DFT results

[DFT (LDA)] Pb₃CGe₂ (space group No. 156): ΔHf = 0.8 eV/atom
[HSE06@PBE] Ga₄PAs₃ (space group No. 156), at 6 GPa: theoretical direct band gap = 1.547 eV; vs observed: Ga4PAs3 (alloy, F-43m): band gap 1.72 eV (film, photoluminescence)
[DFT (r2SCAN)] FeAuB₈ (space group No. 12) (remark: doubtful): density of states N(E) averaged over approximately EF ± 0.2 eV = 0.290 states/eV per atom
[DFT (r2SCAN)] Li3VO4 (space group Pnma), +1.5% uniaxial strain along [001]: d_max from O to its first coordination shell = 1.948 Å, strain averaged over the two transverse directions = -0.381 %
[RPBE] GaVS₄ (space group No. 65): theoretical Eg = 0.0 eV
[rigid-ion Morse (force field)] Ruddlesden-Popper Sr3Fe2O6 (space group I4/mmm), -1.2% biaxial strain in the (110) plane: elastic strain energy = 3.177 meV/atom, average in-plane normal stress (+ tensile, − compressive) = -3.104 GPa
[DFT (PBE)] NaLiCl₂ (space group No. 123), -4.5% biaxial strain in the (001) plane, other dimensions held: theoretical direct band gap = 5.827 eV
[DFT (LDA)] InP (space group R-3m): compression modulus = 65 GPa; vs observed: InP (F-43m): bulk modulus 71 GPa (from measured elastic constants)
[PBE+D3(BJ)] FePSe3 (space group R-3), at 1.5 GPa (remark: doubtful): average volume per atom = 18 Å³ per atom; vs observed: FePSe3 (R3) at ambient pressure: volume 22.43 Å³/atom (diffraction)
[GFN1-xTB (tight binding)] brookite (TiO₂): average volume per atom = 10 Å³ per atom; vs observed: volume 10.72 Å³/atom (diffraction)
[DFT (PBEsol)] Hf₂WMo₂C₅ (space group No. 166), -3% biaxial strain in the (0001) plane, other dimensions held: mean nearest-neighbour (NN) spacing = 2.158 Å, d_min(C–first shell) = 2.132 Å, d_max from C to its first coordination shell = 2.230 Å
[PET-OMat-S (machine-learned potential)] Nb₃Mo₃AgAl (space group No. 25), -1.2% uniaxial strain along [010]: average volume per atom = 17 Å³ per atom
[PET-OMat-S (machine-learned potential)] CoRuNi₂Ge₄ (space group No. 6): lowest zone-center optical phonon frequency (negative if imaginary) = 98.27 cm-1
[DFT (PBE)] Sn₇Ge (space group No. 215), +1.5% biaxial strain in the (110) plane: crystallographic density Dx = 5.234 g/cc, mean nearest-neighbour (NN) spacing = 2.805 Å, d_min(Sn–first shell) = 2.753 Å, d_max from Sn to its first coordination shell = 2.896 Å, perpendicular strain ε⊥ along the (110) normal = -0.926 %
[DFT (PBEsol)] Ba₂PbSnO₆ (space group No. 123), +1.5% uniaxial strain along [100]: cell length c = 4.202 Å, crystallographic density Dx = 7.671 g/cc, mean nearest-neighbour (NN) spacing = 2.256 Å, d_min(O–first shell) = 2.065 Å, d_max from O to its first coordination shell = 2.171 Å, strain averaged over the two transverse directions = -0.350 %
[DFT (PBE)] NdCo₂Ga₄ (space group No. 63): average volume per atom = 17 Å³ per atom
[DFT (PBEsol)] NdOBr (space group Cmme): cell parameter a = 5.607 Å, b-axis length = 5.633 Å, cell length c = 7.492 Å, crystallographic density Dx = 6.741 g/cc, mean nearest-neighbour (NN) spacing = 2.599 Å
[DFT (r2SCAN)] InAlO₃ (space group No. 194): average volume per atom = 11 Å³ per atom
[DFT (PBEsol)] CsCoCl₃ (space group No. 166) (remark: not the ground state): average volume per atom = 25 Å³ per atom; vs observed: CsCoCl3 (P63/mmc): volume 27.09 Å³/atom (diffraction)
[PET-OMat-S (machine-learned potential)] Fe3Co2Ni (space group P-3m1): average volume per atom = 11 Å³ per atom
[PET-OMat-S (machine-learned potential)] TaCrMo₄N₆ (space group No. 156): ΔHf = -0.6 eV/atom
[DFT (PBEsol)] B2 AuLu (space group Pm-3m) (remark: without LO-TO splitting): maximum zone-center phonon frequency (no LO-TO splitting) = 87 cm-1
[CHGNet 0.3.0 (machine-learned potential)] C15 CaAl₂ (space group No. 227), at 1 GPa (remark: without LO-TO splitting): maximum zone-center phonon frequency (no LO-TO splitting) = 299 cm-1
[HSE06@PBE] ZnO (space group No. 194): theoretical Eg = 2.4 eV; vs observed: ZnO (hexagonal, P63mc): band gap 3.3 eV